First-principles data

HfTiCN (R3m), Zr_Hf, 1/7 substitution | TPSS | density of states within about 0.4 eV of the Fermi energy 0.295 states/eV per atom
CuLiPO4 (P-1), N_O (site 3 of 8), 1/16 substitution | DFT-PBE (remark: doubtful: the moment doesn't fit the electron count, so bands are partly filled on this k-mesh) | total spin magnetic moment of the cell 3.703 Bohr magnetons | maximum site-projected spin moment 0.565 Bohr magnetons
δ-GaSe (P63mc) | HSE06@PBE | calculated E_g (direct) 1.515 eV [expt.: GaSe (P63mc): band gap 3.0 eV (film, 2 layers, 77 K, scanning tunnelling spectroscopy)]
ZrHfSi2 (P2_1/m) | DFT-PBE | calculated band-gap energy 0.00 eV
Pb3S2Se (Imm2), (100) surface, 6.5 Å film | WC (remark: doubtful: it includes the strain energy of another functional's geometry) | specific surface energy 0.65 J/m^2
Hf3CN2 (P-3m1), v_Hf^× (next to 3 C and 3 N), 24-atom supercell, elemental reference states | PET-OMat-S (machine-learned potential) | energy of formation 4.39 eV
Li2AuCd (Fm-3m) | PW91 | density of states within about 0.4 eV of the Fermi energy 0.298 states/eV per atom
α-iron | DFT-PBE | volume 11.3 A^3/atom [expt.: volume 11.78 Å³/atom (298 K, diffraction)]
HfSnO3 (R-3), sheet, number of layers: 2 | rev-vdW-DF2 | E_vac − E_VBM 5.22 eV
WMoS3Se (P3m1), Ta substituting for W (site 1 of 2), 1 in 6 | PW91 (remark: doubtful) | total spin magnetic moment of the cell 0.185 Bohr magnetons | maximum site-projected spin moment 0.031 Bohr magnetons
indium (I4/mmm), (100) facet, 10.1 Å slab | DFT-r2SCAN | specific surface energy 0.39 J/m^2 [expt.: In (I4/mmm): mean surface energy 0.674 J/m² (high temperature, near melting point)]
Ga2InAs3 (Imm2), (010) facet, 12.5 Å slab | DFT-PBEsol (remark: doubtful: it includes the strain energy of another functional's geometry) | specific surface energy 0.69 J/m^2
Al2Ta3Ti3C4 (P-3m1), v_Ti^× (3-fold site), 48 atoms/cell | DFT-r2SCAN | density of states within about 0.4 eV of the Fermi energy 0.333 states/eV per atom
Sn3Ge5S3Se5 (Pm), sheet, 1 layer | DFT (LDA) | orientationally averaged effective hole mass (harmonic average) 0.273 m₀
aluminum nitride, H_i^×, supercell size: 48 atoms, chemical potential limit: N-rich | DFT-PBE | energy of formation 3.78 eV
Al3Mg6BS12 (Pm) | PBE+D3(BJ) (remark: doubtful: it includes the strain energy of another functional's geometry) | energy relative to the composition-weighted average of Mg3B2S6 and Mg3Al2S6 in their Pnnm forms 5.819 meV per atom
NiIrGe2 (Pmn2_1) | DFT-PBEsol | density of states within about 0.4 eV of the Fermi energy 0.257 states/eV per atom
Zn2MgCdTe4 (Pm) | DFT (LDA) | orientationally averaged effective hole mass (harmonic average) 0.241 m₀ | energy relative to the composition-weighted average of CdZn3Te4 and CdMg3Te4 in their Pm forms 15.56 meV per atom
SiGe5N8 (Pm), Cu_i^×, 28-atom supercell, elemental reference states | DFT-r2SCAN | energy of formation 3.72 eV
VNbN2 (P3m1), (11-20) facet, 6.1 Å slab | DFT-PBEsol | specific surface energy 1.65 J/m^2
AlScLa2O6 (R-3) | DFT-PBE (remark: doubtful: the cell and its end members may not have kept one structure) | energy relative to the composition-weighted average of LaAlO3 and LaScO3 in their R-3c forms 5.691 meV per atom
Bi3SbTe6 (Cm), sheet, number of layers: 2 | r2SCAN+rVV10 (remark: doubtful) | conduction band minimum below the vacuum level 4.39 eV
Al3B5N8 (Cm), v_N^× (site 7 of 8), 32 atoms/cell | DFT-r2SCAN | average outward movement of the atoms coordinating the defect site 0.114 Å | largest displacement magnitude among host-lattice atoms 0.199 Å
titanium monosilicide (Cmmm), (010) facet, 6.2 Å slab | DFT-r2SCAN | specific surface energy 1.14 J/m^2
PdNiPt6Si8 (Cm) | PET-OMat-S (machine-learned potential) | G_Hill 63.20 GPa | E_VRH 168.4 GPa | maximum zone-centre vibrational frequency of the computational cell 415.9 1/cm | energy relative to the composition-weighted average of Pt3NiSi4 and Pt3PdSi4 in their Pm forms 2.008 meV per atom
2H-zinc sulphide, (10-10) facet, 9.8 Å slab | DFT-r2SCAN | calculated band-gap energy 2.84 eV [expt.: bulk ZnS (2H, P63mc): band gap 3.91 eV (2 K, gap at Gamma)]
Sn3SeTe2 (C2/m), (010) facet, 19.7 Å slab | TPSS | calculated band-gap energy 0.00 eV
Nb2Ta3C5 (C2/m) | PET-OMat-S (machine-learned potential) | E_f -0.60 eV/atom
indium phosphide (P4/nmm), sheet, number of layers: 4 | PBE+D3 (remark: doubtful: it includes the strain energy of another functional's geometry) | cleavage energy E_cl 0.67 J/m^2
CoFe (Imma), (010) surface, 7.9 Å film | EAM (force field) | specific surface energy 1.76 J/m^2
ScLuSi2O7 (C2), v_O^× (site 1 of 4), 33-atom supercell, elemental reference states | DFT-PBEsol | energy of formation 6.05 eV
Mo3NaS3 (P6_3/m) | DFT (LDA) (remark: doubtful: it includes the strain energy of another functional's geometry) | E_f -0.81 eV/atom